DFT results

orthorhombic intermetallic ScCo2In (Pmma) | DFT-r2SCAN | volume 16.6 Å³ per atom
rhombohedral CuZr2N3 (copper zirconium nitride) (R-3m) | DFT-r2SCAN | volume 13.2 Å³ per atom
InGaO3 II | DFT-r2SCAN | volume 11.5 Å³ per atom; vs measured: volume 11.42 Å³/atom (diffraction)
orthorhombic LaSiAsP2 (Pna21) | DFT-r2SCAN | volume 22.8 Å³ per atom
hexagonal intermetallic TlBi (P63/mmc) | r2SCAN+rVV10 | volume 31.1 Å³ per atom
Pb2MoO4 (Pc) | r2SCAN+U | volume 16.7 Å³ per atom
ScTiTaMoC4 (P63mc) | DFT-r2SCAN | volume 10.9 Å³ per atom
Laves phase Mg2Cu3Si | DFT-r2SCAN | volume 14.0 Å³ per atom
alpha-PbO2-type GeO2 | DFT-r2SCAN | volume 9.1 Å³ per atom; vs measured: GeO2 (P42/mnm): volume 9.22 Å³/atom (diffraction)
monoclinic NaZnSnSb (sodium zinc tin antimonide) (P21) | DFT-r2SCAN | volume 26.6 Å³ per atom
PrNi2 (Fd-3m) | DFT-r2SCAN | volume 16.1 Å³ per atom; vs measured: volume 16.10 Å³/atom (diffraction)
hexagonal Mg3Al4C4S (P63/mmc) | DFT-r2SCAN | volume 12.4 Å³ per atom